Crystal & Space group & System & Functional & Calculated electronic band gap [eV] & expt. \\
\hline
ordered InSe0.75S0.25 & Cm, No. 8 & atomically thin sheet, layer count 1 & DFT-LDA & 1.65 & - \\
ordered Zr0.5Ti0.5O2 & Pmn21, No. 31 & (100)-oriented surface, t_film = 7.8 Å & GGA-PBE & 3.84 & bulk Zr0.5Ti0.5O2 (alloy, Pbcn): band gap 3.65 eV (diffuse reflectance at room temperature) \\
InGaSeTe & P3m1 & sheet, 1 layer & HSE & 2.52 & - \\
ScInGa2O6 & Cm, No. 8 & - & GGA-PBEsol & 2.45 & - \\
Ca2LiAl3 & C2/m & - & GGA-PBEsol & 0.00 & - \\
hcp Ag & P63/mmc & - & r2SCAN+D3(BJ) & 0.00 & Ag (Fm-3m): band gap 0 eV (a metal, no gap) \\
WTeMoO9 & P3m1, No. 156 & - & GGA-PBE & 1.35 & - \\
SnSSe & - & atomically thin sheet & RPBE+D3 & 1.03 & - \\
ordered Mg0.25Cd0.5Hg0.25Te & Amm2, No. 38 & - & r2SCAN+D4 & 0.73 & - \\
ordered AlP0.25Sb0.5As0.25 & Pmm2, No. 25 & - & HSE06@PBE & 1.26 & - \\
wurtzite aluminum phosphide & - & - & PBE0 & 3.43 & AlP (zincblende, F-43m): band gap 2.45 eV (298 K, indirect) \\
Ga2AlP3 & Imm2, No. 44 & (100)-oriented surface, t_film = 5.8 Å & GGA-PBE & 0.41 & - \\
ordered Si0.5Ge0.5 & P3m1, No. 156 & - & PBEsol0 & 1.64 & Si0.5Ge0.5 (alloy, amorphous): optical gap 1.43 eV (film, hydrogenated a-Si,Ge:H, about 50 at.% Ge, magnetron sputtered, Tauc plot) \\
ordered Al0.5Ga0.5Sb & P-4m2, No. 115 & - & PBE0 & 1.79 & - \\
hexagonal cadmium sulfide & - & (11-20)-oriented surface, t_film = 8.4 Å & GGA-PBE & 1.85 & bulk CdS (P63mc): band gap 2.42 eV \\
ordered In0.5Al0.5P & P-4m2, No. 115 & (100)-oriented surface, t_film = 6.0 Å & r²SCAN & 0.75 & In0.5Al0.5P (alloy, F-43m): smallest direct gap 2.61 eV (film, 6e+17 carriers per cm³, p-type cladding layer in laser structure, photoreflectance) \\
Al3P2As & P3m1, No. 156 & (11-20)-oriented surface, t_film = 3.9 Å & r²SCAN & 2.46 & - \\
Ga3AlP4 & Pmm2 & - & HSE06@PBE & 2.33 & - \\
Ni3Pt5GeSi3 & Pm, No. 6 & - & revTPSS & 0.00 & - \\
TaFeBi & F-43m & - & r²SCAN & 1.18 & - \\
B1 yttrium nitride & - & - & B3LYP & 1.63 & band gap 1.5 eV \\
antifluorite sodium telluride & - & (110)-oriented surface, t_film = 7.8 Å & GLLB-SC & 4.95 & - \\
titanium dioxide (TiO2) & - & (001)-oriented film, approximately 14 Å thick, with S on the outermost O sites & GGA-PBEsol & 1.95 & - \\
ordered InTe0.5Se0.25S0.25 & Pm, No. 6 & - & HSE06@PBE & 0.78 & - \\